DFT results

| Crystal | Space group | Functional | Result | lab value |
|---|---|---|---|---|
| PtS | P42/mmc | r²SCAN+D4 | lattice constant a 3.479 Å; lattice constant c 6.108 Å | a = 3.469, c = 6.109 Å (tetragonal, B17) |
| body-centered cubic rubidium | - | vdW-DF-cx | lattice constant a 5.624 Å | a = 5.71 Å (bcc, 298 K) |
| B6BrK3O10 | R3m, #160 | HSE06 | lattice constant a 10.109 Å; lattice constant c 8.981 Å | a = 10.115, c = 8.859 Å (single crystal) |
| chalcopyrite zinc tin antimonide | - | BLYP | lattice constant a 6.532 Å; lattice constant c 13.121 Å | a = 6.273, c = 12.546 Å (chalcopyrite, 298 K) |
| rock-salt barium sulfide | Fm-3m, #225 | r²SCAN+D4 | lattice constant a 6.406 Å | a = 6.384 Å |
| Ga4SnS7 | Pc | rVV10 | lattice constant a 7.369 Å; lattice constant b 6.430 Å; lattice constant c 12.590 Å; cell angle β 106.78 degrees | a = 7.269, b = 6.361, c = 12.408 Å (293 K, X-ray diffraction, on the paper's own axes) |
| neodymium tetraboride | P4/mbm, #127 | SCAN | lattice constant a 7.210 Å; lattice constant c 4.110 Å | a = 7.22, c = 4.102 Å |
| Pb4(BO3)2(SO4) | P21/c | revPBE | lattice constant a 7.274 Å; lattice constant b 16.357 Å; lattice constant c 9.978 Å; cell angle β 109.22 degrees | - |
| F12H24N6O12S3Sb4 | P3, #143 | PBE+D3 | lattice constant a 17.162 Å; lattice constant c 7.536 Å | a = 16.993, c = 7.514 Å (trigonal, single crystal, 153 K, X-ray diffraction) |
| K2Mo3O10 | C2/c | r²SCANh | lattice constant a 13.996 Å; lattice constant b 7.927 Å; lattice constant c 8.880 Å; cell angle β 98.97 degrees | - |
| H3O6RbSe2 | P212121, #19 | PBEsol | lattice constant a 5.918 Å; lattice constant b 6.255 Å; lattice constant c 17.774 Å | a = 5.919, b = 6.252, c = 17.951 Å (diffraction, on the paper's own axes) |
| Ag2I4MoO14 | C2/c, #15 | optB88-vdW | lattice constant a 12.441 Å; lattice constant b 5.719 Å; lattice constant c 17.500 Å; cell angle β 98.80 degrees | - |